Calculated properties

Task: estimate the rVV10 result for antimony pentachloride (SbCl5) [No. 14] (pressurized to 1 GPa).
Answer: lowest zone-center optical phonon frequency (negative if imaginary) 26.11 cm-1

Q: What does DFT-PBEsol give for InAl2As3 [No. 44] (+2% uniaxial deformation along [001])?
A: The atomic volume is 24.7 Å³ per atom.

Q: What does DFT-r2SCAN give for Zn6S5Te [C2]?
A: The atomic volume is 20.9 Å³ per atom.

Q: What does BEEF-vdW give for Ni6CuAgIn4 [No. 139]?
A: The electronic DOS in a window of about ±0.4 eV centered on the Fermi energy is 0.588 states/eV per atom.

Q: What does DFT-r2SCAN give for LiAgIn2Se4 [I-4]?
A: The K_0 is 41 GPa.

Q: What does MS-PBEl give for BaSr2MgTe4 [No. 10]?
A: The electron effective mass is 0.20 m₀.

Task: estimate the DFT-PBEsol result for RbTlSc2Se4 [No. 187].
Answer: E_f -1.43 eV/atom

Task: estimate the v2-sregTM result for Fe2Mn [No. 71] (remark: not the ground state; doubtful).
Answer: computed band gap 0.00 eV

Task: estimate the r²SCAN+D4 result for C5H5ClIN [P21/m] (-1.5% uniaxial strain along [001]).
Answer: atomic volume 14.1 Å³ per atom
When unstrained C5H5ClIN (P21/m) is measured, the volume is 14.63 Å³/atom (295 K, diffraction).

Q: What does DFT-HSE06 give for TiV2Co [No. 71] (remark: without LO-TO splitting)?
A: The highest-frequency Γ mode without LO–TO splitting is 328 cm-1.

Q: What does DFT-PBEsol give for PdCuO2 [No. 166]?
A: The atomic volume is 10.9 Å³ per atom.

Task: estimate the WC result for TiRuRhAl [F-43m] (remark: doubtful: it includes the strain energy of another functional's geometry).
Answer: E_f -0.96 eV/atom

Task: estimate the PET-OMat-S (machine-learned potential) result for Pb4Zn2Se5Te [No. 164] (remark: without LO-TO splitting).
Answer: highest-frequency Γ mode without LO–TO splitting 150 cm-1

Q: What does SOGGA give for HfZr3Ti3Mg [No. 156]?
A: The atomic volume is 19.9 Å³ per atom.

Q: What does DFT-r2SCAN give for NaLiGaSbS4 [No. 10]?
A: The E_f is -0.86 eV/atom.

Task: estimate the MS-B86bl result for In4Ga2Se5S [No. 156] (pressurized to 4 GPa).
Answer: hole eff. mass (directional harmonic avg.) 0.215 m₀